AuCuAl2Se4 (#82) (+3.38% [100]/[001] shear strain) was studied in r2SCAN meta-GGA (remark: without LO-TO splitting), where its highest phonon wavenumber at q = 0 (without LO–TO splitting) equals 367 cm⁻¹.
VIr3 (Pm-3m) (+1.5% uniaxial strain along [001]) was studied in DFT (PBEsol) (remark: without LO-TO splitting), where its highest phonon wavenumber at q = 0 (without LO–TO splitting) equals 186 cm⁻¹.
Zn2As2O7 (#12) (lattice parameters set to Mn2As2O7 values) was studied in r2SCAN meta-GGA (remark: without LO-TO splitting), where its highest phonon wavenumber at q = 0 (without LO–TO splitting) equals 952 cm⁻¹.
Within DFT (PBEsol), Co2NiGe2 (#160) (+1.6% strain along [11-20], no Poisson relaxation) (remark: without LO-TO splitting) is found to have a highest phonon wavenumber at q = 0 (without LO–TO splitting) of 274 cm⁻¹.
Within DFT (PBEsol), Na2YBiTe4 (#10) (-2% equibiaxial strain in (100)) (remark: without LO-TO splitting) is found to have a highest phonon wavenumber at q = 0 (without LO–TO splitting) of 176 cm⁻¹.
Within r2SCAN meta-GGA, Ta2O5 (#65) (+2.4% (010) biaxial strain, out-of-plane dimension fixed) (remark: without LO-TO splitting) is found to have a highest phonon wavenumber at q = 0 (without LO–TO splitting) of 815 cm⁻¹.
ZrPt2S2Te4 (#156) (under 1 GPa pressure) was studied in rVV10 (remark: without LO-TO splitting), where its highest phonon wavenumber at q = 0 (without LO–TO splitting) equals 279 cm⁻¹.
SiC (#8) (under 3 GPa pressure) was studied in DFT (PBEsol) (remark: without LO-TO splitting), where its highest phonon wavenumber at q = 0 (without LO–TO splitting) equals 1086 cm⁻¹. In the lab, SiC (3C (zinc blende), F-43m) at ambient pressure shows a highest zone-centre phonon of 797.5 cm⁻¹ (292 K, FTIR reflectance).